DFT results

When the point defect Gd_C in 4H-SiC (on the 2a site with 4 Si neighbours at a mean 1.89 Å) is calculated with DD-RSH-CAM (remark: this method missed its lab check; 4f levels left out), the E(+4/+3) - E_VBM is 0.68 eV, the E_CBM - E(+4/+3) is 2.66 eV, the E(+3/+2) - E_VBM is 1.37 eV, the E_CBM - E(+3/+2) is 1.97 eV, the E(+2/+1) - E_VBM is 2.04 eV and the E_CBM - E(+2/+1) is 1.30 eV.
When the reaction [C5H7O2]* + Ru(tmm)(CO)3 → [C5H7O2]Ru(tmm)(CO)2* + CO (Ru(tmm)(CO)3 = tricarbonyl(trimethylenemethane)ruthenium) at a full inhibitor layer of acetylacetone (enol) (bound by Hacac → C5H7O2* + ½ H2; 2.5 per nm²) on clean ruthenium (0001) surface (1.57 nm² cell) is calculated with r2SCAN+rVV10 (remark: not checked against measurements), the transition-state level, with the zero of energy at the separated reactants is 1.06 eV, the energy barrier with respect to the adsorbed state is 1.67 eV, the reaction energy to the adsorbed products, relative to the separated reactants is 0.83 eV and the reaction energy including product desorption, relative to the separated reactants is 1.05 eV.
We ran optB88-vdW//rev-vdW-DF2 on the reaction Ta(N(CH3)2)5(g) + 2 SiH3N(CH3)2(g) → TaSi2(s) + 2 CH3NCH2(g) + 5 HCN(g) + 13/2 H2(g) + 5 CH4(g) (remark: this method missed its lab check, putting depositions too far uphill) and found that its ΔE_elec of reaction is 9.01 eV, its reaction free energy at 200 °C with each gas at 1 bar is -3.07 eV, its reaction free energy at 300 °C with each gas at 1 bar is -5.21 eV and its reaction free energy at 400 °C with each gas at 1 bar is -7.36 eV.
When an In atom (bonded to 6 O at 2.11 to 2.26 Å) in amorphous In-Ga-Zn-O (In:Ga:Zn = 2:1:2) (defect-free, quenched sample 4) is calculated with LAK on r2SCAN geometries (remark: such values missed their lab check, which had only other elements; a learned potential made the glass), the nuclear quadrupole interaction constant C_Q(¹¹⁵In) is -52 MHz.
We ran HSE06 on r2SCAN geometries on an O atom (bonded to 1 In, 1 Ga and 1 Zn; to 1 In, 1 Ga and 2 Zn without the defect; 3.94 Å from the defect) at an O vacancy holding one H (charge -1; as H on metal; the missing O was bonded to 2 In and 1 Ga; nearest metals Ga at 1.8 Å, In at 2.2 Å, In at 2.5 Å, Ga at 3.2 Å and In at 3.5 Å) in a-InGaZnO₄ at a low density of 5.24 g/cm³ (remark: such values missed their lab check; a learned potential made the glass; metals trap two of the electrons, and in HSE06 such forms are almost never as stable as charge +1; includes a lasting rearrangement of the glass) and found that its oxygen-17 quadrupolar coupling C_Q is 4.12 MHz.
We ran optB86b-vdW on r2SCAN geometries on vacancy-mediated migration of Si in WC [P6̄m2] (on W's site, paired with a vacancy of W) (remark: not checked against measurements; activation energies built on it missed their lab check) and found that its migration energy in the (001) plane is 3.59 eV, its upper-bound activation energy for migration in three dimensions is 4.23 eV and its peak energy of the highest impurity–vacancy exchange step, measured from the most strongly bound impurity–vacancy pair is 0.58 eV.
When Ir(111) with adsorbed ZnCl₂ is calculated with rev-vdW-DF2 (remark: this method missed its lab check), the adsorbate binding energy (negative = attractive) is -1.76 eV and the formation energy, ΔE_form, using solid Zn, HCl gas and H₂ gas as references is -2.55 eV.
When an O atom (bonded to 2 Si at 1.62 to 1.64 Å with an angle of 141°; 3.0 Å into the amorphous SiO2 from the Si/SiO2 interface at the channel's lower face) in a stack of La-doped HfO2/SiO2 on Si(001) is calculated with HSE06 hybrid DFT (remark: one small model of the interface), the O IAO charge (ground state) is -0.92 e.
We ran r2SCAN meta-GGA on a Ga atom (bonded to 4 O; 2.25 Å from the defect) at interstitial H (charge -1; as H on metal; nearest metals Zn at 1.6 Å, Zn at 1.9 Å, Ga at 2.2 Å, Ga at 3.0 Å and Ga at 3.1 Å) in amorphous Ga-Zn mixed oxide with a molar Ga-to-Zn ratio of 1:1 (remark: such values missed their lab check; a learned potential made the glass; usually not the lowest form at this charge; the sign means little, as η is near 1) and found that its nuclear quadrupole coupling constant C_Q of ⁷¹Ga is -10.2 MHz and its quadrupolar asymmetry parameter η_Q is 0.92.
In the lab, PdBi (P63/mmc) shows a = 4.23, c = 5.69 Å (diffraction). When PdBi [P6₃/mmc] is calculated with DFT (PBEsol), the unit-cell edge length a is 4.2599 angstrom and the c lattice constant is 5.6262 angstrom.
We ran ωB97M-V//ωB97X-D3(BJ) on bond breaking in a free MgH molecule to give neutral Mg and H atoms (remark: not checked against measurements) and found that its bond dissociation energy D_0 is 1.15 eV.
When the reaction MoBr4(g) + 2 chd(g) → Mo(s) + 2 C6H6(g) + 4 HBr(g) (chd: 1,3-cyclohexadiene) is calculated with RPBE//rev-vdW-DF2 (remark: this method missed its lab check, putting depositions too far uphill), the ΔE_elec of reaction is 0.52 eV, the reaction free energy at 200 °C with each gas at 1 bar is -1.60 eV, the reaction free energy at 300 °C with each gas at 1 bar is -1.95 eV and the reaction free energy at 400 °C with each gas at 1 bar is -2.31 eV.